HoAl2 (Fd-3m): calculated and measured properties

Density
- lab: 6.095 g/cm³ (X-ray density)
- calculated, DFT (r2SCAN): 6.12 g/cm³
- calculated, DFT-PBEsol: 6.21 g/cm³

Melting point
- lab: 1803 K
- calculated, PET-OMat corrected by PBEsol, by thermodynamic integration, by a potential corrected by DFT: 1822 K
- calculated, PET-OMat corrected by r²SCAN, by thermodynamic integration: 1916 K